Simulation summary

formula  space group  case  observed  functional  remark  result
Sr₄Al₃InSn₄  P3m1  -  -  PBEsol  -  volume 28 A^3/atom
FeCoNi  C2/m  (100) facet, 11.9 Å slab  -  LDA  -  WF 5.4 eV
HfSn₂Se₆  C2/m  free-standing 2D crystal, 2-layer  -  HSE06@PBE  -  electron affinity (EA) 5.4 eV
Y2Sc3AlN6  C2/m  -  -  rVV10  doubtful: it includes the strain energy of another functional's geometry  formation energy per atom -1.7 eV per atom
cobalt monoboride  Pnma  (001) facet, 5.8 Å slab  -  RPBE  -  DOS near EF (about ±0.2 eV) 0.820 states/eV per atom
Hf₃W₃C₅  Cm  neutral W vacancy defect (Vac_W) (site 2 of 2), 33-atom host supercell  -  PBEsol  -  DOS near EF (about ±0.4 eV) 0.313 states/eV per atom
TaMoS₂Se₂  P6̄m2  Nb-on-Ta substitution (Nb_Ta), sublattice concentration 1/4  -  PBE+D3(BJ)  -  substitutional energy 0.0 eV
ZrTiSiGe  P21/m  (010) surface, 5.6 Å film  -  PET-MAD-S 1.6 (machine-learned potential)  -  surface energy 1.8 J/m^2
B6As  R-3m  Te substituting for As, 1 in 4  undoped B6As (R-3m): band gap = 3.47 eV (0 K, photoluminescence at 8-294 K)  HSEsol  -  calculated maximum bandgap in the neighbourhood of the Fermi energy 2.600 eV; calculated energy of the lowest unoccupied state relative to the highest occupied state 0.000 eV
Ga2S3  R-3c  (11-20) surface, 12.4 Å film  -  PW91  -  E_vac − E_VBM 6.5 eV
Si₂CO₆  C2  N-on-O substitution (N_O) (site 1 of 3), 4.17% N substitution  -  WC  -  net spin magnetization integrated over the cell 1 μB; maximum local spin moment 0.291 μB
LaIn₃  Pm3̄m  (111) facet, 10.9 Å slab  -  PBE  doubtful: it includes the strain energy of another functional's geometry  surface energy 0.7 J/m^2
Sc2GaN3  Immm  (010) surface, 4.5 Å film  -  PBE  -  E_vac − E_VBM 3.9 eV
Zn₆SSe₃Te₂  P3m1  -  -  PBE  -  unit cell dimension a 4.128 angstrom; lattice parameter c 20.21 angstrom
GaAlP₂  P3m1  (112̄0) facet, 9.7 Å slab  -  revPBE+D3  doubtful: it includes the strain energy of another functional's geometry  surface energy 1.0 J/m^2
MgZn5O6  P31m  neutral Mg-on-Zn antisite (site 2 of 2), 36-atom cell, from the pure elements  -  MACE-MPA-0 (machine-learned potential)  -  energy of formation -2.4 eV